Relaxed structures from a DFT study of interstitial Au in PbSe (Fm-3m)

They can include metastable forms and reference structures, such as a clean host or a free molecule. Learned potentials proposed many of the starting structures, and made any amorphous part.

A periodic cell (AuPb27Se27, atomic moments summing to 0.5 μB), relaxed in r2SCAN+rVV10:
55
Lattice="9.2109 0 -9.2109 0 9.2109 -9.2109 9.2109 9.2109 0" pbc="T T T"
Se 15.449 15.347 -15.464
Se 12.255 12.205 -15.377
Pb 9.215 12.273 -15.352
Pb 15.363 18.391 -15.373
Se 9.213 9.222 -15.347
Au 13.841 13.929 -13.79
Se 9.264 6.142 -12.288
Se 12.277 9.139 -12.278
Pb 9.213 9.219 -12.287
Se 6.134 9.26 -12.287
Se 15.376 12.186 -12.259
Se 9.152 12.277 -12.281
Pb 12.262 18.39 -12.271
Se 12.168 15.348 -12.185
Pb 6.352 6.324 -12.072
Pb 12.124 12.136 -12.127
Se 12.282 6.145 -9.262
Se 6.142 12.277 -9.269
Pb 9.21 0.018 -9.214
Se 9.21 3.1 -9.212
Se 6.135 6.144 -9.16
Pb 3.051 6.157 -9.195
Pb 9.214 6.16 -9.209
Se 3.076 9.223 -9.21
Pb 6.137 9.218 -9.21
Se 9.214 9.246 -9.209
Pb 12.283 9.215 -9.215
Se 15.352 9.223 -9.216
Pb 3.071 12.273 -9.207
Pb 9.215 12.297 -9.208
Se 12.278 12.277 -9.159
Pb 15.359 12.272 -9.215
Se 9.21 15.38 -9.212
Pb 12.092 6.296 -6.33
Pb 6.295 12.136 -6.296
Se 6.152 3.01 -6.158
Pb 0.017 6.159 -6.16
Pb 3.104 3.096 -6.109
Se 3.078 6.13 -6.134
Pb 6.116 6.099 -6.114
Se 9.16 6.143 -6.141
Se 6.144 9.138 -6.146
Pb 3.065 9.194 -6.147
Pb 9.207 9.215 -6.139
Se 12.284 9.252 -6.138
Se 9.265 12.276 -6.145
Se 3.053 3.011 -3.061
Pb 6.112 3.1 -3.1
Pb 3.098 6.099 -3.096
Se 6.123 6.127 -3.088
Pb 6.141 9.19 -3.072
Se 9.207 9.223 -3.071
Pb 9.208 12.272 -3.063
Pb 9.19 6.16 -3.048
Pb 6.165 6.159 -0.021

A periodic cell (AuPb64Se64, charge -1), relaxed in r2SCAN+rVV10:
129
Lattice="-12.2813 0 12.2813 0 12.2813 12.2813 -12.2813 12.2813 0" pbc="T T T"
Pb -9.24 9.214 0.025
Pb -6.139 3.066 3.077
Se -3.064 3.057 3.06
Pb -9.203 6.137 3.083
Se -6.152 6.135 3.111
Pb -3.082 6.132 3.081
Pb -12.267 9.199 3.084
Se -9.201 9.189 3.123
Pb -6.149 9.192 3.096
Se -12.285 12.273 3.066
Pb -9.208 12.252 3.08
Pb -12.279 15.341 3.072
Pb -6.118 0.004 6.112
Pb -9.203 3.079 6.148
Se -6.138 3.109 6.135
Pb -3.081 3.066 6.136
Pb -12.268 6.137 6.148
Se -9.229 6.103 6.123
Pb -6.144 6.13 6.138
Se -3.117 6.133 6.149
Pb -0.014 6.105 6.12
Pb -15.324 9.214 6.112
Se -12.226 9.19 6.149
Pb -9.202 9.179 6.149
Se -6.12 9.207 6.117
Pb -3.099 9.193 6.147
Se -9.215 12.201 6.137
Pb -6.153 12.244 6.148
Se -15.329 12.296 6.14
Pb -12.272 12.253 6.143
Se -12.304 15.305 6.144
Pb -9.233 15.306 6.118
Pb -9.239 0.004 9.234
Pb -12.275 3.066 9.212
Se -9.217 3.109 9.212
Pb -6.152 3.083 9.198
Se -12.239 6.134 9.2
Pb -9.213 6.13 9.208
Se -6.128 6.107 9.223
Pb -3.088 6.137 9.201
Se -15.328 9.182 9.19
Pb -12.254 9.193 9.202
Se -9.235 9.207 9.231
Pb -6.153 9.182 9.199
Se -3.13 9.188 9.199
Pb -0.031 9.216 9.237
Pb -9.203 12.244 9.198
Se -6.142 12.201 9.208
Se -18.434 12.297 9.199
Pb -15.338 12.286 9.203
Se -12.286 12.273 9.213
Pb -3.085 12.252 9.205
Se -15.351 15.332 9.209
Pb -12.284 15.338 9.206
Se -9.206 15.299 9.2
Pb -6.123 15.308 9.229
Se -12.298 18.425 9.193
Pb -18.283 9.348 9.348
Pb -9.291 18.295 9.284
Se -9.202 6.135 12.236
Se -6.154 9.187 12.223
Se -12.292 3.057 12.287
Pb -9.216 3.066 12.27
Se -15.324 6.135 12.308
Pb -12.27 6.133 12.269
Pb -6.15 6.137 12.264
Se -18.443 9.182 12.303
Pb -15.34 9.199 12.293
Se -12.295 9.205 12.291
Pb -9.205 9.192 12.253
Pb -3.087 9.2 12.265
Se -21.492 12.297 12.304
Pb -18.43 12.286 12.295
Se -15.354 12.27 12.278
Pb -12.285 12.277 12.284
Se -9.217 12.274 12.281
Pb -6.146 12.252 12.266
Se -3.07 12.274 12.281
Se -18.424 15.332 12.282
Pb -15.354 15.344 12.279
Se -12.286 15.344 12.282
Pb -9.21 15.337 12.28
Se -6.148 15.304 12.301
Pb -3.076 15.341 12.275
Se -15.345 18.409 12.288
Pb -12.283 18.422 12.281
Se -9.195 18.425 12.292
Pb -6.122 18.386 12.289
Se -12.319 21.482 12.315
Pb -12.284 24.554 12.281
Se -12.311 6.135 15.322
Se -15.341 9.205 15.338
Pb -12.292 9.198 15.34
Se -9.193 9.182 15.326
Pb -6.114 9.216 15.322
Se -18.419 12.274 15.346
Pb -15.349 12.276 15.347
Pb -9.206 12.283 15.335
Se -6.144 12.297 15.323
Se -21.488 15.304 15.328
Pb -18.426 15.338 15.348
Se -15.351 15.344 15.347
Se -9.212 15.331 15.347
Pb -21.513 18.386 15.339
Se -18.44 18.425 15.334
Pb -15.351 18.422 15.35
Se -12.291 18.408 15.342
Se -15.316 21.482 15.314
Pb -15.351 24.554 15.348
Se -12.282 12.27 15.35
Pb -12.281 15.344 15.351
Se -18.242 21.634 18.241
Pb -9.349 9.339 18.285
Se -21.637 18.232 18.279
Pb -18.347 18.296 18.343
Se -12.308 9.182 18.439
Se -15.352 12.273 18.416
Pb -12.298 12.283 18.426
Se -9.204 12.293 18.429
Se -18.432 15.299 18.427
Pb -15.353 15.337 18.423
Se -12.285 15.332 18.42
Se -15.34 18.424 18.437
Au -19.954 20.037 19.96
Se -12.309 12.297 21.489
Se -15.332 15.304 21.485
Pb -15.342 18.386 21.51
Se -18.28 18.233 21.631
Se -21.676 21.634 21.668

A periodic cell (AuPb64Se64, atomic moments summing to 0.4 μB), relaxed in r2SCAN+rVV10:
129
Lattice="-12.2813 0 12.2813 0 12.2813 12.2813 -12.2813 12.2813 0" pbc="T T T"
Pb -6.127 6.133 0.02
Se -6.14 6.139 3.03
Se -3.067 3.07 3.075
Pb -3.056 6.138 3.086
Pb -12.279 9.232 3.065
Se -9.207 9.211 3.051
Pb -15.346 12.281 3.078
Se -12.281 12.282 3.07
Se -9.209 6.139 5.963
Pb -6.154 6.136 6.022
Se -6.145 3.067 6.148
Pb -3.075 3.072 6.145
Se -3.071 6.14 6.145
Pb -0.013 6.137 6.127
Pb -15.359 9.232 6.145
Se -12.287 9.206 6.137
Se -6.148 9.207 6.15
Pb -3.077 9.206 6.145
Pb -9.214 9.252 6.1
Se -15.354 12.283 6.143
Pb -12.29 12.282 6.134
Se -9.213 12.283 6.135
Pb -9.217 15.345 6.147
Se -12.284 15.351 6.139
Pb -18.423 12.283 6.157
Pb -6.141 12.272 6.157
Pb -9.645 6.173 8.779
Se -5.947 6.137 9.024
Pb -9.228 0.034 9.199
Se -9.242 3.101 9.183
Pb -6.15 3.074 9.217
Se -12.462 6.139 9.213
Pb -18.441 9.234 9.229
Se -15.375 9.211 9.218
Se -9.245 9.187 9.18
Pb -6.151 9.197 9.216
Se -3.077 9.208 9.217
Pb -12.326 9.251 9.209
Se -18.43 12.294 9.22
Pb -15.369 12.288 9.211
Se -12.291 12.282 9.21
Pb -9.227 12.262 9.2
Se -6.15 12.264 9.22
Pb -3.088 12.274 9.21
Se -15.356 15.35 9.218
Pb -12.279 15.343 9.207
Se -9.216 15.337 9.209
Pb -6.158 15.325 9.226
Pb -15.227 18.418 9.228
Se -12.235 18.42 9.215
Pb -9.226 18.428 9.199
Au -7.679 6.098 10.752
Se -9.163 18.419 12.236
Se -12.28 3.066 12.278
Pb -9.212 3.073 12.276
Se -15.4 6.139 12.283
Pb -12.41 6.134 12.267
Pb -21.481 9.233 12.266
Se -18.418 9.219 12.292
Pb -15.364 9.217 12.287
Se -12.279 9.206 12.276
Pb -9.214 9.196 12.276
Se -6.11 9.175 12.319
Pb -3.038 9.249 12.28
Pb -6.133 12.25 12.296
Pb -24.553 12.282 12.282
Se -21.49 12.294 12.277
Pb -18.413 12.31 12.297
Se -15.347 12.276 12.284
Pb -12.272 12.27 12.283
Se -9.209 12.263 12.276
Se -3.066 12.282 12.284
Pb -15.323 15.312 12.283
Se -12.263 15.346 12.278
Pb -9.202 15.324 12.268
Se -6.138 15.329 12.291
Pb -3.081 15.341 12.286
Se -18.39 15.373 12.319
Se -15.171 18.42 12.285
Pb -12.172 18.416 12.283
Se -12.263 21.49 12.277
Se -9.41 6.136 12.48
Pb -17.988 18.434 12.72
Pb -9.21 18.422 15.244
Pb -12.279 3.072 15.348
Pb -18.419 9.217 15.348
Pb -12.279 9.204 15.347
Se -9.208 9.208 15.349
Pb -21.495 12.288 15.339
Pb -9.214 12.273 15.338
Pb -12.276 15.326 15.347
Se -9.206 15.348 15.335
Pb -6.138 15.342 15.348
Se -12.27 18.42 15.345
Se -12.278 6.139 15.351
Se -15.349 9.207 15.357
Pb -6.144 9.25 15.39
Se -18.421 12.277 15.363
Pb -15.347 12.277 15.359
Se -12.281 12.276 15.351
Se -6.14 12.282 15.363
Se -21.487 15.349 15.35
Pb -18.422 15.313 15.386
Se -15.346 15.352 15.359
Pb -15.274 18.418 15.429
Se -15.348 21.487 15.357
Pb -21.475 18.418 15.479
Se -18.42 18.42 15.537
Pb -12.356 18.419 18.348
Se -12.285 9.206 18.42
Pb -9.219 9.218 18.428
Se -15.354 12.277 18.424
Pb -12.29 12.276 18.415
Se -9.214 12.278 18.416
Se -18.426 15.347 18.447
Pb -15.358 15.327 18.429
Pb -9.213 15.314 18.39
Se -12.284 15.352 18.42
Se -15.359 18.421 18.434
Se -18.428 21.491 18.446
Se -21.49 18.421 18.472
Pb -18.421 18.418 18.536
Pb -12.28 9.218 21.487
Se -12.291 12.278 21.491
Se -15.372 15.349 21.5
Pb -12.317 15.313 21.492
Se -18.471 18.42 21.545
Pb -15.463 18.422 21.494
Se -21.498 21.506 21.49

A periodic cell (AuPb64Se64, charge +1), relaxed in r2SCAN+rVV10:
129
Lattice="-12.2813 0 12.2813 0 12.2813 12.2813 -12.2813 12.2813 0" pbc="T T T"
Pb -3.089 3.102 0.018
Pb -9.337 12.283 3.042
Pb -3.071 0.001 3.069
Pb -6.121 3.101 3.053
Se -3.061 3.087 3.079
Pb -9.197 6.148 3.07
Se -6.134 6.159 3.065
Se -9.206 9.209 3.067
Se -12.331 12.284 3.08
Pb -9.204 3.1 6.134
Se -6.136 3.074 6.118
Pb -3.066 3.082 6.133
Pb -12.273 6.146 6.148
Se -9.208 6.145 6.139
Pb -6.139 6.147 6.129
Se -3.067 6.14 6.147
Se -12.277 9.213 6.143
Pb -9.205 9.215 6.136
Se -6.135 9.208 6.137
Se -15.34 12.283 6.09
Se -9.202 12.282 6.134
Se -12.278 15.353 6.143
Pb -12.273 18.421 6.148
Pb -3.068 9.172 6.179
Pb -12.265 12.283 6.156
Pb -6.11 12.282 6.27
Se -18.43 12.282 9.039
Pb -15.38 12.284 9.083
Pb -12.287 3.101 9.217
Se -9.216 3.068 9.206
Pb -6.141 3.113 9.172
Pb -15.352 6.149 9.223
Se -12.283 6.146 9.213
Pb -9.218 6.146 9.204
Se -6.143 6.145 9.204
Se -15.354 9.21 9.214
Pb -12.285 9.216 9.215
Se -9.212 9.213 9.209
Pb -6.143 9.203 9.219
Se -3.073 9.209 9.234
Se -12.288 12.283 9.22
Pb -9.224 12.283 9.198
Se -15.355 15.357 9.215
Pb -12.285 15.351 9.215
Se -9.213 15.352 9.209
Pb -6.143 15.363 9.219
Pb -15.352 18.418 9.222
Se -12.282 18.42 9.212
Pb -9.217 18.421 9.204
Pb -12.287 21.467 9.217
Se -6.149 12.283 9.263
Pb -3.086 12.283 9.318
Pb -18.853 12.282 11.85
Se -15.169 12.284 12.1
Se -18.454 9.238 12.248
Se -18.454 15.326 12.249
Se -12.304 3.075 12.285
Pb -9.25 3.113 12.281
Pb -12.293 6.149 12.281
Se -9.217 6.145 12.279
Pb -6.154 6.114 12.268
Pb -18.435 6.17 12.267
Se -15.356 6.16 12.286
Pb -15.358 9.224 12.286
Se -12.284 9.21 12.285
Pb -9.203 9.203 12.278
Se -6.148 9.197 12.274
Se -21.664 12.282 12.274
Pb -12.153 12.284 12.311
Se -9.159 12.282 12.273
Pb -6.138 12.283 12.284
Se -3.102 12.283 12.314
Pb -0.105 12.283 12.298
Pb -15.358 15.343 12.286
Se -12.284 15.357 12.285
Pb -9.204 15.363 12.279
Se -6.148 15.367 12.274
Se -15.357 18.407 12.286
Pb -12.294 18.418 12.281
Se -9.218 18.42 12.279
Pb -15.37 21.465 12.299
Se -12.303 21.491 12.285
Pb -9.25 21.452 12.28
Au -16.886 12.281 13.817
Pb -18.415 9.223 15.345
Se -9.186 9.209 15.349
Pb -9.103 12.283 15.336
Se -6.107 12.282 15.321
Pb -18.415 15.341 15.346
Se -21.487 15.356 15.349
Se -9.187 15.356 15.349
Se -18.416 18.405 15.347
Pb -18.402 21.463 15.333
Pb -12.287 3.083 15.355
Se -12.273 6.14 15.354
Pb -15.337 6.17 15.364
Se -15.317 9.239 15.385
Pb -12.241 9.172 15.353
Se -12.107 12.283 15.361
Se -15.317 15.327 15.385
Pb -12.241 15.395 15.353
Pb -21.478 18.417 15.351
Pb -15.336 18.396 15.365
Se -12.273 18.427 15.354
Se -15.342 21.479 15.36
Pb -12.287 21.484 15.355
Se -18.603 12.282 15.535
Pb -14.919 12.285 15.783
Pb -6.122 12.282 18.317
Se -12.274 9.216 18.428
Se -9.2 12.282 18.414
Pb -21.487 15.35 18.418
Se -18.417 15.356 18.419
Se -12.274 15.35 18.428
Se -21.489 18.419 18.42
Pb -18.42 18.417 18.409
Se -15.348 18.427 18.428
Pb -21.484 21.465 18.416
Se -18.417 21.489 18.399
Pb -15.346 21.484 18.414
Pb -12.202 12.283 18.5
Pb -15.349 15.395 18.461
Se -15.342 12.283 18.595
Pb -9.287 12.283 21.416
Se -12.289 12.283 21.502
Se -15.354 15.357 21.516
Se -18.424 18.42 21.485
Se -21.497 21.497 21.486
Pb -18.422 21.452 21.453

A periodic cell (AuPb27Se27, charge +1), relaxed in r2SCAN+rVV10:
55
Lattice="9.2109 0 -9.2109 0 9.2109 -9.2109 9.2109 9.2109 0" pbc="T T T"
Se 15.282 15.36 -15.529
Se 9.139 9.216 -15.395
Se 12.211 12.28 -15.413
Pb 12.231 9.217 -15.312
Pb 9.216 12.299 -15.331
Pb 15.338 12.285 -15.326
Pb 15.365 14.968 -12.699
Se 6.046 9.407 -12.48
Se 12.236 15.319 -12.36
Se 9.126 6.107 -12.343
Pb 12.214 6.14 -12.3
Pb 3.068 9.209 -12.26
Se 12.188 9.194 -12.334
Se 15.27 12.146 -12.317
Se 9.128 12.261 -12.324
Pb 12.229 12.262 -12.276
Pb 9.253 15.333 -12.285
Pb 9.211 9.202 -12.24
Au 5.941 7.702 -10.735
Se 9.137 3.088 -9.258
Se 12.204 6.137 -9.279
Pb 15.346 6.201 -9.274
Se 3.039 9.229 -9.257
Se 15.251 9.186 -9.251
Se 12.232 12.291 -9.27
Se 6.066 12.428 -9.26
Se 9.163 15.375 -9.256
Pb 12.244 3.101 -9.202
Pb 9.189 6.159 -9.221
Pb 0.111 9.236 -9.17
Pb 12.258 9.228 -9.191
Se 9.156 9.259 -9.233
Pb 15.367 12.167 -9.194
Pb 9.282 12.338 -9.187
Pb 12.264 15.369 -9.224
Se 6.066 5.936 -9.064
Pb 6.293 9.627 -8.793
Se 6.069 3.073 -6.182
Pb 0.033 6.143 -6.167
Se 3.01 6.132 -6.196
Se 9.147 6.144 -6.193
Pb 12.199 6.149 -6.17
Se 12.215 9.211 -6.19
Pb 15.377 9.206 -6.24
Se 9.119 12.278 -6.184
Pb 3.076 3.076 -6.132
Pb 6.117 6.166 -6.061
Pb 9.284 9.221 -6.079
Se 6.041 9.219 -6.008
Pb 0.05 3.056 -3.06
Se 3.011 3.057 -3.129
Se 6.069 6.161 -3.092
Se 9.161 9.193 -3.103
Pb 6.136 3.189 -3.046
Pb 6.186 9.158 -3.003

A periodic cell (AuPb27Se27, charge +1), relaxed in r2SCAN+rVV10 with forces of up to 0.10 eV/Å left:
55
Lattice="9.2109 0 -9.2109 0 9.2109 -9.2109 9.2109 9.2109 0" pbc="T T T"
Pb 12.276 12.278 -18.388
Se 9.217 9.241 -15.328
Se 12.309 12.287 -15.33
Se 15.374 15.334 -15.328
Pb 9.118 9.272 -12.351
Pb 12.225 6.154 -12.317
Pb 6.176 12.22 -12.321
Pb 12.176 12.273 -12.299
Pb 9.157 15.234 -12.317
Pb 15.293 15.445 -12.335
Se 9.228 6.282 -12.238
Se 6.153 9.219 -12.233
Se 12.132 9.219 -12.228
Se 9.21 12.259 -12.236
Se 15.203 12.462 -12.244
Se 12.304 15.358 -12.25
Au 16.889 10.702 -12.043
Pb 12.233 15.354 -9.269
Se 9.262 3.107 -9.197
Se 6.176 6.138 -9.196
Se 12.317 6.145 -9.179
Pb 15.303 6.115 -9.224
Pb 9.165 6.174 -9.202
Se 3.1 9.218 -9.178
Pb 6.09 9.2 -9.239
Pb 12.206 9.208 -9.206
Se 15.369 9.202 -9.205
Pb 18.368 9.208 -9.222
Se 6.185 12.285 -9.19
Pb 9.191 12.287 -9.198
Se 12.312 12.293 -9.195
Pb 15.321 12.272 -9.225
Se 9.243 15.363 -9.177
Se 9.239 9.234 -9.141
Pb 15.275 9.186 -6.276
Pb 9.186 3.094 -6.219
Pb 6.087 6.079 -6.249
Pb 12.225 6.135 -6.183
Pb 2.976 9.216 -6.249
Pb 9.151 9.225 -6.156
Pb 6.122 12.264 -6.152
Pb 12.287 12.279 -6.223
Pb 9.158 15.383 -6.227
Se 6.171 3.043 -6.145
Se 3.096 6.15 -6.097
Se 9.228 6.169 -6.104
Se 6.143 9.166 -6.126
Se 12.301 9.214 -6.107
Se 9.251 12.327 -6.1
Pb 5.696 8.806 -3.272
Pb 0.389 3.476 -3.172
Pb 3.14 0.01 -3.135
Se 3.209 3.072 -3.044
Se 6.161 6.005 -3.047
Se 9.402 8.987 -2.994

A periodic cell (AuPb27Se27, charge +1), relaxed in r2SCAN+rVV10 with forces of up to 0.16 eV/Å left:
55
Lattice="9.2109 0 -9.2109 0 9.2109 -9.2109 9.2109 9.2109 0" pbc="T T T"
Pb 15.3 12.275 -15.383
Se 9.251 9.197 -15.305
Pb 12.22 9.18 -15.299
Se 12.325 12.27 -15.317
Se 15.395 15.319 -15.348
Pb 15.407 15.236 -12.384
Pb 12.255 6.16 -12.31
Se 6.325 9.205 -12.345
Pb 9.272 9.175 -12.326
Pb 12.237 12.304 -12.323
Pb 18.324 12.31 -12.303
Se 9.288 6.131 -12.233
Se 12.319 9.236 -12.245
Se 15.383 12.233 -12.238
Se 9.252 12.265 -12.241
Se 12.341 15.365 -12.225
Au 4.43 8.287 -10.955
Pb 12.269 9.181 -9.264
Pb 9.184 12.278 -9.256
Se 9.259 3.04 -9.165
Se 6.202 6.113 -9.153
Pb 9.175 6.08 -9.231
Se 12.32 6.107 -9.16
Se 9.288 9.186 -9.167
Se 15.376 9.195 -9.198
Pb 18.36 9.182 -9.208
Se 12.33 12.241 -9.185
Se 6.194 12.287 -9.165
Pb 15.328 12.272 -9.236
Pb 12.191 15.246 -9.168
Se 9.226 15.325 -9.166
Se 3.026 9.189 -9.047
Pb 6.336 9.303 -9.008
Pb 9.164 3.053 -6.178
Pb 6.115 6.079 -6.182
Pb 12.248 6.1 -6.185
Pb 9.14 9.165 -6.202
Se 12.341 9.209 -6.247
Pb 15.341 9.173 -6.206
Pb 12.248 12.309 -6.237
Pb 9.163 15.307 -6.18
Se 6.187 3.039 -6.096
Se 3.117 6.135 -6.076
Se 9.263 6.131 -6.094
Se 6.179 9.187 -6.071
Se 9.265 12.251 -6.086
Pb 11.859 9.529 -3.486
Pb 6.101 3.051 -3.108
Pb 9.164 6.093 -3.099
Pb 6.082 9.166 -3.087
Se 3.101 3.152 -3.046
Se 6.199 6.101 -3.037
Se 9.099 9.208 -3.007
Pb 6.094 6.138 -0.055
Pb 3.039 3.055 -0.04

A periodic cell (AuPb27Se27, charge -1), relaxed in r2SCAN+rVV10:
55
Lattice="9.2109 0 -9.2109 0 9.2109 -9.2109 9.2109 9.2109 0" pbc="T T T"
Pb 12.248 12.24 -18.4
Se 9.19 9.175 -15.373
Pb 9.233 12.238 -15.377
Pb 15.301 12.312 -15.367
Pb 18.402 15.342 -15.357
Se 15.313 15.4 -15.358
Pb 12.279 9.243 -15.349
Se 12.323 12.329 -15.302
Pb 12.292 15.32 -15.336
Se 9.176 6.141 -12.292
Se 6.095 9.245 -12.325
Pb 9.195 9.207 -12.284
Se 12.241 9.227 -12.298
Pb 15.343 9.254 -12.289
Se 9.188 12.267 -12.291
Pb 12.265 12.311 -12.322
Se 15.285 12.334 -12.349
Pb 18.363 12.251 -12.275
Pb 15.314 15.341 -12.317
Se 12.272 15.403 -12.319
Pb 12.19 6.185 -12.187
Pb 6.207 12.264 -12.213
Pb 9.171 12.241 -9.256
Se 12.273 12.256 -9.279
Pb 15.347 12.251 -9.264
Se 9.194 3.016 -9.219
Se 6.131 6.143 -9.242
Pb 9.204 6.106 -9.219
Se 12.252 6.131 -9.198
Se 3.048 9.168 -9.227
Pb 6.138 9.212 -9.226
Se 9.186 9.154 -9.235
Pb 12.277 9.177 -9.246
Se 15.321 9.182 -9.244
Se 6.13 12.272 -9.232
Se 9.186 15.294 -9.229
Pb 12.275 15.336 -9.225
Pb 9.203 18.389 -9.212
Se 6.368 3.001 -6.358
Pb 11.991 12.076 -6.43
Se 2.925 6.366 -6.279
Pb 6.151 0.038 -6.167
Se 9.219 6.129 -6.164
Pb 6.235 6.195 -6.233
Se 6.118 9.234 -6.178
Se 12.262 9.185 -6.155
Pb 9.17 9.175 -6.143
Se 9.138 12.261 -6.147
Au 4.433 4.43 -4.784
Pb 3.044 0.033 -3.055
Pb 9.197 6.133 -3.068
Se 9.178 9.18 -3.098
Se 6.209 6.315 -3
Se 2.848 2.997 -2.845
Pb 6.136 6.142 -0.015

A periodic cell (AuPb27Se27, charge -1), relaxed in r2SCAN+rVV10 with forces of up to 0.12 eV/Å left:
55
Lattice="9.2109 0 -9.2109 0 9.2109 -9.2109 9.2109 9.2109 0" pbc="T T T"
Se 12.307 12.281 -15.39
Pb 6.195 9.162 -15.343
Se 9.272 9.217 -15.309
Pb 9.277 12.282 -15.311
Se 15.114 15.342 -15.108
Pb 9.755 6.265 -14.838
Se 12.263 15.392 -12.352
Pb 12.272 6.182 -12.327
Se 6.142 9.244 -12.282
Se 12.291 9.277 -12.311
Pb 15.375 9.268 -12.3
Pb 6.168 12.262 -12.278
Se 9.207 12.279 -12.267
Pb 12.315 12.338 -12.289
Se 15.349 12.274 -12.283
Pb 9.243 3.057 -12.223
Pb 6.13 6.152 -12.191
Pb 9.237 9.276 -12.216
Se 9.112 6.163 -12.086
Pb 15.038 6.192 -9.537
Se 9.436 15.341 -9.442
Pb 3.145 6.158 -9.277
Se 12.21 6.16 -9.289
Se 12.286 12.278 -9.25
Se 9.207 3.015 -9.193
Pb 6.174 3.07 -9.179
Se 6.196 6.127 -9.156
Pb 0.015 9.168 -9.182
Pb 6.157 9.232 -9.198
Se 9.207 9.249 -9.181
Se 15.336 9.208 -9.239
Se 3.075 9.251 -9.246
Pb 12.273 9.273 -9.226
Pb 3.081 12.269 -9.222
Se 6.119 12.254 -9.246
Pb 9.243 12.319 -9.16
Pb 9.208 6.145 -9.127
Au 7.801 15.142 -7.532
Se 3.286 6.167 -6.286
Se 6.177 3.014 -6.153
Se 9.196 6.125 -6.164
Pb 12.228 6.17 -6.162
Pb 3.156 9.277 -6.156
Se 6.187 9.253 -6.151
Se 12.322 9.263 -6.18
Pb 3.153 3.07 -6.149
Pb 6.239 6.145 -6.145
Pb 9.274 9.271 -6.102
Se 9.27 12.246 -6.1
Pb 6.221 12.324 -6.114
Pb 3.084 0.015 -3.091
Se 3.065 3.088 -3.112
Se 6.105 6.157 -3.149
Pb 9.243 6.167 -3.129
Se 9.207 9.258 -3.045

A periodic cell (AuPb27Se27, atomic moments summing to 0.5 μB), relaxed in r2SCAN+rVV10:
55
Lattice="9.2109 0 -9.2109 0 9.2109 -9.2109 9.2109 9.2109 0" pbc="T T T"
Pb 9.234 12.258 -15.354
Se 12.301 12.251 -15.358
Pb 6.202 9.214 -15.328
Se 9.228 9.191 -15.346
Pb 12.275 15.326 -15.31
Se 15.391 15.352 -15.327
Se 12.239 9.415 -12.418
Se 9.15 6.102 -12.263
Pb 9.223 9.189 -12.264
Se 6.148 9.252 -12.276
Se 9.207 12.245 -12.284
Pb 6.162 12.284 -12.275
Se 15.35 12.312 -12.274
Pb 12.282 12.354 -12.29
Se 12.302 15.361 -12.278
Pb 15.307 15.364 -12.297
Pb 12.307 18.353 -12.243
Au 13.103 7.537 -10.952
Pb 12.256 15.396 -9.293
Pb 9.204 0.018 -9.19
Pb 6.184 3.102 -9.194
Se 9.226 3.07 -9.213
Pb 9.201 6.144 -9.239
Se 6.176 6.154 -9.188
Se 3.089 9.223 -9.226
Pb 6.159 9.209 -9.209
Se 9.224 9.229 -9.204
Se 15.384 9.264 -9.183
Pb 3.092 12.254 -9.206
Se 6.157 12.278 -9.205
Pb 9.191 12.305 -9.222
Se 12.294 12.347 -9.218
Pb 6.176 15.352 -9.198
Se 9.238 15.359 -9.206
Se 12.27 6.04 -9.044
Pb 12.196 9.435 -8.951
Se 3.129 6.115 -6.29
Pb 6.17 6.133 -6.174
Pb 3.115 9.195 -6.189
Pb 12.307 12.24 -6.179
Pb 9.151 15.337 -6.216
Se 6.157 3.063 -6.132
Se 9.247 6.112 -6.134
Se 6.167 9.221 -6.149
Pb 9.207 9.194 -6.11
Se 12.296 9.202 -6.058
Pb 6.151 12.28 -6.14
Se 9.226 12.253 -6.147
Pb 2.743 5.737 -3.499
Se 3.072 2.926 -3.07
Pb 9.139 6.101 -3.123
Se 6.189 6.155 -3.075
Pb 6.22 9.25 -3.083
Se 9.226 9.185 -3.065
Pb 9.154 12.221 -3.07

A periodic cell (AuPb27Se27, charge +1), relaxed in HSE06 with forces of up to 0.23 eV/Å left:
55
Lattice="9.2109 0 -9.2109 0 9.2109 -9.2109 9.2109 9.2109 0" pbc="T T T"
Se 9.22 9.206 -15.373
Se 12.287 12.268 -15.375
Se 15.363 15.331 -15.377
Pb 15.36 18.341 -15.421
Pb 9.21 6.198 -15.348
Pb 15.349 12.267 -15.269
Se 9.396 12.276 -12.485
Se 9.214 6.161 -12.292
Pb 12.246 6.193 -12.311
Se 6.122 9.213 -12.335
Pb 9.202 9.202 -12.31
Se 12.293 9.206 -12.307
Pb 12.393 12.267 -12.318
Se 15.401 12.27 -12.254
Pb 18.403 12.273 -12.287
Se 12.29 15.332 -12.304
Pb 15.347 15.378 -12.319
Pb 12.244 18.344 -12.31
Au 7.69 12.267 -10.771
Se 9.178 3.054 -9.278
Pb 6.162 9.191 -9.255
Pb 15.389 12.266 -9.255
Pb 12.19 3.06 -9.223
Se 6.167 6.142 -9.244
Se 12.297 6.12 -9.232
Pb 3.113 6.199 -9.247
Pb 9.226 6.187 -9.241
Pb 12.324 9.14 -9.249
Se 3.087 9.203 -9.235
Se 9.252 9.215 -9.204
Se 15.377 9.165 -9.245
Se 12.417 12.269 -9.243
Se 9.255 15.319 -9.203
Pb 9.226 18.367 -9.245
Se 5.978 12.255 -9.063
Pb 9.654 12.284 -8.813
Se 6.154 3.054 -6.283
Pb 9.237 3.062 -6.273
Se 3.082 6.109 -6.164
Se 9.226 6.123 -6.164
Pb 12.289 6.143 -6.169
Pb 6.147 6.187 -6.203
Pb 3.074 9.19 -6.178
Se 6.15 9.2 -6.164
Se 12.293 9.214 -6.164
Pb 12.297 12.27 -6.169
Pb 9.213 9.139 -6.145
Se 9.214 12.271 -6.05
Pb 5.723 3.046 -3.524
Se 2.959 3.059 -3.094
Se 6.123 6.107 -3.119
Pb 9.197 6.131 -3.092
Pb 6.133 9.144 -3.109
Se 9.21 9.182 -3.084
Pb 6.163 6.123 -0.042
